DFT results

Compound  Symmetry  System  experiment  Method  Remark  Magnetic moment [μB/atom]
intermetallic CuFe2Co2Ni7  P-4m2, #115  shear strain of +3.38% between the [110] and [001] directions  -  GGA-PBEsol  -  1.03
chromium bromide (CrBr2)  C2/m, #12  at p = 6 GPa  -  rVV10  not the ground state  1.33
L10 NiFe  -  at p = 5 GPa  NiFe (alloy, Fm-3m) at ambient pressure: saturation moment per atom 1.64 μB (magnetic induction)  PW91  -  1.64
intermetallic Fe2PtNi  Pmmm, #47  (010)-plane biaxial strain: +0.8%  -  LAK  -  1.78
magnesium manganese oxide (MgMn4O5)  P3m1, #156  -  -  PBE+U  -  0.00
intermetallic Re3Fe3Pt2  Amm2, #38  -  -  LAK  -  0.94
intermetallic MnPt5Ni6  P4/mmm, #123  -  -  MS2  -  0.88
Mn2AsPS6  -  freestanding sheet  -  LDA  -  0.40
CaPbCrNbO6  F-43m  on the lattice of SrPbCrNbO6  -  PBE0  -  0.30
cesium indium iron fluoride (CsIn2FeF10)  Pmma, #51  -  -  r²SCAN  -  0.00
yttrium iron boride (YFe2B2)  I4/mmm, #139  -  -  GGA-PBE  -  0.26
copper iron chloride (CuFeCl4)  -  freestanding sheet, biaxial strain ε∥ = +1%  -  GGA-PBEsol  -  0.83
intermetallic AlTaCo6  P4/mmm, #123  -  -  GGA-PBE  -  0.69
intermetallic Fe3Co5  Pmm2, #25  (010)-plane biaxial strain: +1.6%  -  GGA-PBEsol  doubtful  0.99
strontium magnesium iron oxide (Sr3MgFe2O6)  P4/mmm, #123  -  -  LDA  -  0.45
cobalt bismuth chromium oxide (Co2Bi2Cr2O9)  P2_1/c, #14  -  -  PBE+U  -  0.00